Computed values

According to DFT (LDA), NbFeAs (F-43m) has an electron effective mass of 0.29 electron masses.
At the vdW-DF-cx level, boron tribromide (BBr3) (P63/m) (4 GPa) shows a volume of 22.8 Å³ per atom. Experimentally, BBr3 (P63/m) at ambient pressure has a volume of 30.65 Å³/atom (diffraction).
According to HSEsol, Ca2Ga4Sr (Immm) has a calculated band gap of 0.00 eV.
At the DFT (LDA) level, CsKLi2Te2 (P-3m1) shows an electron effective mass of 0.24 electron masses.
At the DFT (LDA) level, LaMg2Zn2 (I4/mmm) (biaxial ε∥ = -1%, (110) plane) shows a volume of 21.3 Å³ per atom.
At the AM05 level, Cs2H2FCl3 (Fmm2) shows a volume of 29.1 Å³ per atom.
According to WC, RuPdAl2 (P4/mmm) has a density of states within about 0.4 eV of the Fermi level of 0.266 states/eV per atom.
At the r2SCAN+rVV10 level, C3V4 (C2/m) shows a density of states within about 0.2 eV of the Fermi level of 0.551 states/eV per atom.
At the hybrid DFT (HSE06) level, AlGaMg6 (P4/mmm) shows a calculated band gap of 0.00 eV.
At the hybrid DFT (HSE06) level, CsAuICl (Cm) shows a calculated smallest direct gap of 4.769 eV.
At the DFT (PBEsol) level, NbP (Pnma) shows a lowest optical phonon at the zone centre (negative if imaginary) of 131.7 cm⁻¹.
At the rev-vdW-DF2 level, tungstenite (tungsten disulfide) (P63/mmc) (under +1.12% shear between [11-20] and [0001]) shows an energy relative to the unstrained cell of 0.116 meV/atom and a shear stress of 0.183 GPa.